Calculated properties

Compound; Space group; System; Theory; V/N [Å3/atom]; experimental value
Mg2Zn2SSe3; P3m1, #156; -; PET-OMat-S+D3(BJ) (machine-learned potential); 23; -
Sn2HfO4; P42/mbc; -; r2SCAN; 17; -
Ti4InC2P; P-6m2, #187; -; OFR2; 14; -
ordered Sc0.5Al0.5N; P4/mmm, #123; biaxially strained by +1.2% in the (001) plane; LDA; 10; -
TlAuI2; C2/m, #12; +0.5% axial strain in the [001] direction; SCAN+rVV10; 40; -
Hf2H4Se3S; Cm, #8; -; HSE06+D3(BJ); 19; -
NbMoSeTe3; P3m1; +1.5% biaxial strain in the (0001) plane; rVV10; 27; -
BaCd3O4; Cmmm; -; r2SCAN+rVV10; 17; -
VZr2CN2; Imm2; -; TM; 11; -
ordered LaAl1.5Ga0.5; Pmm2, #25; -; HSE06; 25; -
CdZnSSe; Pmn2_1, #31; -; PBEsol; 23; -
CuSiP2; I-42d, #122; -; PBEsol; 17; -
ZnZrTa; Cmme, #67; -; PBEsol; 18; -
AgCuAl2Te4; I-4, #82; biaxially strained by +1% in the (100) plane; PET-OMAD-S (machine-learned potential); 29; -
Li3VS2Se2; Cmm2, #35; -; PBEsol; 27; -
KRbAuBr3I; Pm; -; HSE06; 39; -
brookite titanium dioxide; -; -0.8% axial strain in the [001] direction; GFN1-xTB (tight binding); 10; unstrained TiO2 (Pbca): volume = 10.72 Å³/atom (diffraction)
LaFBrI; R3m; -; r2SCAN+D3(BJ); 29; -
HfAu; P4/mmm, #123; -; PBEsol+SOC; 18; -
SrNiZnGa; R3m, #160; -; PBEsol; 21; -
RbNaS; P4/nmm; +1% uniaxial strain along [001]; PBEsol; 27; unstrained RbNaS (P4/nmm): volume = 27.78 Å³/atom (diffraction)
InSiCN; P3m1, #156; -; PBEsol; 12; -
Cu2ZnSiSTe3; Cm, #8; -; optB88-vdW; 25; -
BaSr5Si2O10; Fmm2, #42; -; rigid-ion Morse (force field); 15; -